intermetallic Au4Ga3Sn (#25) by DFT-r2SCAN → volume per atom 19 Å³ per atom
scandium titanium gold oxide (Sc2TiAuO) (#123) by DFT-r2SCAN → volume per atom 16 Å³ per atom
zirconium palladium oxide (Zr6Pd2O) (#14) by DFT-r2SCAN → volume per atom 19 Å³ per atom
Pd3Au2Bi (Cmmm) by DFT-r2SCAN → volume per atom 18 Å³ per atom
Yb(SeO3)F (#2) by DFT-r2SCAN → volume per atom 16 Å³ per atom
lithium tin oxide (Li6Sn2O7) (#2) by DFT-r2SCAN → volume per atom 10 Å³ per atom
yttrium silicide (Y5Si4) (#14) by DFT-r2SCAN → volume per atom 23 Å³ per atom
intermetallic Sr2Pd3AuGa4 (#115) by DFT-r2SCAN → volume per atom 20 Å³ per atom
ZrCo2Zn (P4/mmm) by DFT-r2SCAN → volume per atom 14 Å³ per atom
CaAuSb (P63/mmc) by DFT-r2SCAN → volume per atom 26 Å³ per atom [measured: volume 23.85 Å³/atom (diffraction)]
Ca2YGa4 (Immm) by DFT-r2SCAN → volume per atom 24 Å³ per atom
Sc3IrCu2Al3 (P-62m) by DFT-r2SCAN → volume per atom 17 Å³ per atom
intermetallic YPtAgAu (#216) by DFT-r2SCAN → volume per atom 19 Å³ per atom
sodium lead nitride (NaPbN) (#2) by DFT-r2SCAN → volume per atom 22 Å³ per atom
intermetallic VRh5Al4 (#123) by DFT-r2SCAN → volume per atom 13 Å³ per atom
TaNiVS4 (Imma) by DFT-r2SCAN → volume per atom 17 Å³ per atom